| crystal | space group | expt. | method | result |
|---|---|---|---|---|
| CdAg3 | P6_3/mmc | - | PBEsol | mean atomic volume 17.3 Å³/atom |
| PdPt4Ni3 | I4/mmm | - | MACE-MPA-0 (machine-learned potential) | Voigt–Reuss–Hill shear modulus 74.51 GPa; Young's modulus (Voigt–Reuss–Hill average) 200.4 GPa; C11 290.4 GPa; C12 191.2 GPa; C13 180.3 GPa; C33 261.9 GPa |
| W5Rh | P4/mmm | - | r²SCAN | enthalpy of formation 0.16 eV/atom |
| Sc6NiZn5 | Immm | - | SG4 | N(E) within ~0.4 eV of EF 0.798 states/eV per atom |
| Ti3Co4Rh | R-3m | - | r²SCAN | enthalpy of formation -0.29 eV/atom |
| TaMoN | P4/nmm | - | r²SCAN | N(E) within ~0.2 eV of EF 0.257 states/eV per atom; Voigt–Reuss–Hill shear modulus 178.9 GPa; Young's modulus (Voigt–Reuss–Hill average) 452.8 GPa; C11 592.9 GPa; C12 218.8 GPa; C13 188.7 GPa |
| PtSn | Pm-3m | PtSn (P63/mmc): formation enthalpy -117.2 kJ/mol (298 K, direct calorimetry) | HSE06 | enthalpy of formation -0.32 eV/atom |
| Ag12CuIn3 | P4/mmm | - | SOGGA | calculated bandgap 0.00 eV |